Simulation summary

compound & space group & case & experiment & method & remark & result \\
\hline
cubic SrF2(111) on cubic SrO(100) & - & - & - & r2SCAN+rVV10 & - & work of interfacial separation 0.653 J/m2; minimum interfacial distance 2.48 Å; interface dipole 0.581 eV \\
K5Na3Ta3Nb5O24 & P1 & - & - & r2SCAN & - & magnetic moment 0.00 Bohr magnetons per atom \\
cubic C(110) on cubic GaN(110) & - & - & - & r2SCAN+rVV10 & - & work of interfacial separation 2.75 J/m2; minimum interfacial distance 1.49 Å \\
Pmmn CrSBr(001) on Cmc21 Si2N2O(110) & - & - & - & r2SCAN+rVV10 & - & work of interfacial separation 0.278 J/m2; minimum interfacial distance 2.73 Å; interface dipole -1.00 eV \\
δ-Ni2Si(001) on MAX-phase V2GaC(0001), coincidence cell 2 & - & - & - & r2SCAN+rVV10 & - & work of interfacial separation 4.69 J/m2; minimum interfacial distance 2.20 Å; contact potential difference Φ(Ni2Si) − Φ(V2GaC) -0.0555 eV \\
rhombohedral RhIr & R-3m & - & - & r2SCAN & - & W_adh with a sapphire (0001) substrate from r²SCAN 1.56 J/m2; wetting ratio on sapphire(0001) (r2SCAN) 0.33 \\
P4mm PbTiO3(210) on Fm-3m GeTe(100) & - & - & - & r2SCAN+rVV10 & - & work of interfacial separation 0.853 J/m2; minimum interfacial distance 1.86 Å; interface dipole -0.918 eV \\
tetragonal TiAl(110) on hexagonal SrAs(10-10) & - & - & - & r2SCAN+rVV10 & this method failed a lab check: work of separation & work of interfacial separation 1.59 J/m2 \\
Pmn21 Cu3AsS4(010) on P63/mmc MoTe2(0001) & - & - & - & r2SCAN+rVV10 & - & work of interfacial separation 0.360 J/m2; minimum interfacial distance 2.92 Å; interface dipole 0.509 eV \\
cubic MnN & F-43m & - & MnN (I4/mmm): bulk modulus = 173 GPa (powder, X-ray diffraction in a diamond anvil cell) & r2SCAN+rVV10 & - & compression modulus 161 GPa \\
Co(0001) on BaO(001) (rock salt structure) & - & - & - & r2SCAN+rVV10 & this method failed a lab check: a work of adhesion's change between two substrates & work of separation (WoS) 1.12 J/m2; work of adhesion (capped at twice the metal surface energy) 1.12 J/m2; contact angle (CA) 124 ° \\
cubic Cu4Al & P213 & (210) slab & - & r2SCAN & - & electron work function 4.53 eV \\
fcc Pb(110) on cubic Tm2O3(110) & - & - & - & r2SCAN+rVV10 & - & minimum interfacial distance 2.33 Å; interface dipole 1.53 eV \\
Na(110) coating on bixbyite-structured Sc2O3(110) & - & - & - & r2SCAN+rVV10 & this method failed a lab check: a work of adhesion's change between two substrates & work of separation (WoS) 0.660 J/m2; work of adhesion (capped at twice the metal surface energy) 0.526 J/m2; contact angle (CA) 0 ° \\
hexagonal Ta4AlC3(0001) on cubic SrO(100) & - & - & - & r2SCAN+rVV10 & - & minimum interfacial distance 2.02 Å; interface dipole 3.34 eV \\
P-6m2 TaN(10-11) on R-3m NaTmS2(10-14) & - & - & - & r2SCAN+rVV10 & this method failed a lab check: work of separation & work of interfacial separation 2.34 J/m2 \\
I41/amd WB(112) on Fdd2 PdF4(010) & - & - & - & r2SCAN+rVV10 & - & minimum interfacial distance 1.42 Å \\
marcasite-type OsSb2(010) grown on hexagonal MoTe2(0001), coincidence cell 2 & - & - & - & r2SCAN+rVV10 with HSE06 band edges & - & Ev(OsSb2) - Ev(MoTe2) -0.207 eV; Ec(OsSb2) - Ec(MoTe2) -0.530 eV \\
monoclinic Ba3As14(011) grown on hexagonal WSe2(0001) & - & - & - & r2SCAN+rVV10 with HSE06 band edges & - & Ev(Ba3As14) - Ev(WSe2) -0.306 eV; Ec(Ba3As14) - Ec(WSe2) 0.0367 eV \\
rhombohedral B6P(10-11) grown on monoclinic HfS3(001), coincidence cell 2 & - & - & - & r2SCAN+rVV10 with HSE06 band edges & - & Ev(B6P) - Ev(HfS3) -0.372 eV; Ec(B6P) - Ec(HfS3) 0.893 eV \\
hexagonal MgTe(11-20) on cubic CaO(100) & - & - & - & r2SCAN+rVV10 & - & work of interfacial separation 0.523 J/m2; minimum interfacial distance 2.05 Å; interface dipole 2.98 eV \\
trigonal Ti3O(10-11) on cubic MgS(100), coincidence cell 2 & - & - & - & r2SCAN+rVV10 & - & minimum interfacial distance 2.12 Å; interface dipole 0.535 eV \\
chalcopyrite MgGeP2(100) grown on tetragonal Sr2TiO4(001) & - & - & - & r2SCAN+rVV10 with HSE06 band edges & - & Ev(MgGeP2) - Ev(Sr2TiO4) 3.13 eV; Ec(MgGeP2) - Ec(Sr2TiO4) 1.68 eV \\
orthorhombic HfSi2(010)/monoclinic Lu2WO6(001) interface, coincidence cell 3 & - & - & - & r2SCAN+rVV10 with HSE06 band edges & this method failed a lab check: a barrier's change between two metals on one substrate & barrier height ΦBn 0.783 eV; barrier height ΦBp 3.96 eV \\
cubic MgPd(110) on orthorhombic PtSi(011) & - & - & - & r2SCAN+rVV10 & - & work of interfacial separation 2.39 J/m2; minimum interfacial distance 2.31 Å; contact potential difference Φ(MgPd) − Φ(PtSi) -0.834 eV \\
vertical MgCl2/HgI2 heterostructure of monolayers & - & - & - & r2SCAN+rVV10 with HSE06 band edges & - & Ec(MgCl2) - Ec(HgI2) 2.15 eV \\
tetragonal ZrO2(001) on hexagonal MgTe(11-20) & - & - & - & r2SCAN+rVV10 & - & work of interfacial separation 0.809 J/m2; minimum interfacial distance 1.95 Å; interface dipole -0.503 eV \\
Fm-3m SrS(100) on P-4m2 Si3Ge(210) [diamond structure (310)] & - & - & - & r2SCAN+rVV10 with HSE06 band edges & - & Ev(SrS) - Ev(Si3Ge) -1.70 eV; Ec(SrS) - Ec(Si3Ge) 0.896 eV \\
cubic TiN(100) on cubic K2Se(110) & - & - & - & r2SCAN+rVV10 & this method failed a lab check: work of separation & work of interfacial separation 0.439 J/m2 \\
film of Mo3Si on ZnTe(110) & - & - & - & r2SCAN with HSE06 band edges & this method failed a lab check: a barrier's change between two contacts on one III–V crystal; this method failed a lab check: a barrier's change between two nitrides or other such compounds on Si or Ge & barrier height ΦBn 0.984 eV; barrier height ΦBp 0.975 eV \\
hexagonal C(0001) on cubic ZrO2(111) & - & - & - & r2SCAN+rVV10 & this method failed a lab check: work of separation & work of interfacial separation 0.389 J/m2 \\
rock-salt MgO(100) grown on hexagonal Li3As(10-11) & - & - & - & r2SCAN+rVV10 with HSE06 band edges & - & Ev(MgO) - Ev(Li3As) -3.32 eV; Ec(MgO) - Ec(Li3As) 2.29 eV \\